Computed values

When Ti2Fe3Pt4 (C2/m) is calculated with HSE06, the calculated energy gap is 0.00 eV.

When the (100) surface of CaCo2B2N (I4/mmm) (6.9 Å film) is calculated with HSE12s, the calculated energy gap is 0.00 eV.

When Li3SbO4 (010) (P2/c) (film thickness 12.2 Å) is calculated with HSE06, the calculated energy gap is 3.60 eV.

We ran PBEsol on ordered PbSe0.5Te0.5 (010) (C2/m) (film thickness 11.1 Å) and found that its calculated energy gap is 0.22 eV. Measurements on bulk PbSe0.5Te0.5 (alloy, Fm-3m) find a band gap of 0.3 eV (300 K, optical gap).

We ran HISS on KEuPdO3 (C2/m) and found that its calculated energy gap is 3.31 eV.

When Ca2V2O7 (110) (C2/m) (film thickness 11.2 Å) is calculated with r2SCAN, the calculated energy gap is 3.68 eV. Measurements on bulk Ca2V2O7 (P-1) find a band gap of 2.67 eV (powder, UV-visible absorption edge).

We ran LDA on Ba4AsSe2 (Cmcm) and found that its calculated energy gap is 0.00 eV.

When Zn3CdSe4 (Amm2) is calculated with PBEsol, the calculated energy gap is 1.02 eV. Measurements on Zn3CdSe4 (alloy, F-43m) find a band gap of 2.46 eV (film, 15 K, photoluminescence).

We ran r2SCAN on ZrP2O7 (001) (Pnnm) (film thickness 10.9 Å) and found that its calculated energy gap is 3.27 eV.

When Cs3AgF4 (100) (Immm) (film thickness 6.0 Å) is calculated with HISS, the calculated energy gap is 3.28 eV.

We ran HSE06 on Zn2Sn2P3Sb (P1) and found that its calculated energy gap is 1.06 eV.

When CrIr5 (110) (Amm2) (film thickness 4.6 Å) is calculated with PBEsol+DMFT, the calculated energy gap is 0.00 eV.

We ran r2SCAN on Sc2In2GaN5 (C2/m) and found that its calculated energy gap is 1.88 eV.

We ran HSE12s on Nb6PtGa (100) (I4/mmm) (film thickness 4.8 Å) and found that its calculated energy gap is 0.00 eV.

When Mg5STe2Se2 (Cm) is calculated with WC, the calculated energy gap is 1.82 eV.

We ran PBEsol on Sr4AuGa (101) (P4/mmm) (film thickness 11.1 Å) and found that its calculated energy gap is 0.00 eV.